Calculated properties

Calculations on Li5V4O8 [F-43m] with DFT-PBE (remark: not the ground state) yield a formation energy per atom of -2.1 eV atom⁻¹. With DFT-PBE, we obtain for barium tungstate [I41/a, no. 88] (in the SrWO4 lattice) a theoretical minimum direct band gap of 4.682 eV. Calculations on Ni2GeO4 [Fd-3m] (spins ferromagnetic) with DFT-PBEsol yield a formation energy per atom of -1.2 eV atom⁻¹. With DFT-PBE, we obtain for WNbCN [Pmm2, no. 25] (+6.75% shear, axes [010] and [001]) a mean nearest-neighbour distance of 2.185 angstrom, a shortest Nb–neighbor distance in the first coordination shell of 2.220 angstrom and a longest Nb bond length in the first coordination shell of 2.274 angstrom. With PBEsol+D3(BJ), we obtain for AgBr [F-43m] (+1% biaxial strain in the (001) plane) a CBM effective mass of 0.16 mₑ. Experiment gives unstrained AgBr (Fm-3m) an electron mass of 0.29 m_e (weighted average over directions). Calculations on alpha-cristobalite germanium dioxide (ε_biax = +1.6% in the (110) plane) with DFT-PBEsol yield a unit cell dimension a of 4.997 angstrom, a lattice constant c of 7.300 angstrom, a crystal density of 3.814 g/cm^3, a mean nearest-neighbour distance of 1.753 angstrom, a shortest O–neighbor distance in the first coordination shell of 1.753 angstrom and a longest O bond length in the first coordination shell of 1.757 angstrom. As measured, unstrained GeO2 (phase not stated) has a density of 4.228 g/cm³ (298 K). As measured, unstrained GeO2 (α-cristobalite type, P41212) has a = 4.99, c = 7.06 Å. Calculations on NbTaC [P3m1, no. 156] (P3m1 configuration, 30% heteroatomic pairs) with DFT-PBE yield a formation energy per atom of -0.6 eV atom⁻¹. With DFT-r2SCAN, we obtain for Al2LuYO6 [P-3m1, no. 164] (ε_biax = +2% in the (10-10) plane, all other strains zero) a hole effective mass mh* harmonically averaged over directions of 1.293 mₑ, an E_strained − E_unstrained of 11.56 meV per atom and a mean in-plane stress (negative in compression) of 8.270 GPa. Calculations on ordered LiTa0.5Nb0.5O3 [R3, no. 146] (ε_biax = -2% in the (0001) plane) with SevenNet-l3i5+D3(BJ) (machine-learned potential) yield a V/N of 10 Å3/atom. With DFT-r2SCAN, we obtain for Cd3RhCrO6 [R-3c] a largest atomic spin magnetic moment of 2.850 μ_B. Calculations on V3CuNa3O8 [P-1, no. 2] with PBE+U yield a largest atomic spin magnetic moment of 1.860 μ_B. Calculations on InAlAsBi [Pm, no. 6] (in the InAlAsSb lattice) with SevenNet-0 (machine-learned potential) (remark: without LO-TO splitting) yield a highest-frequency Γ mode without LO–TO splitting of 309 cm-1. With BLYP, we obtain for ordered LiCl0.8Br0.2 [R-3m, no. 166] (remark: doubtful: it includes the strain energy of another functional's geometry) a formation energy per atom of -1.9 eV atom⁻¹. Calculations on NiAs-type platinum monobismuthide with CHGNet 0.3.0 (machine-learned potential) yield a V/N of 24 Å3/atom. Measurements on it find a volume of 22.13 Å³/atom (diffraction). Calculations on CaF2-type nickel disilicide with DFT (LDA) yield a V/N of 13 Å3/atom. In experiments on it, the volume is 13.17 Å³/atom (diffraction). Calculations on ordered Hf0.5Zr0.25Ti0.25Se2 [P-3m1, no. 164] (ε_biax = +1.2% in the (0001) plane) with r2SCAN+D3(BJ) yield an out-of-plane strain normal to (0001) of -0.583 %.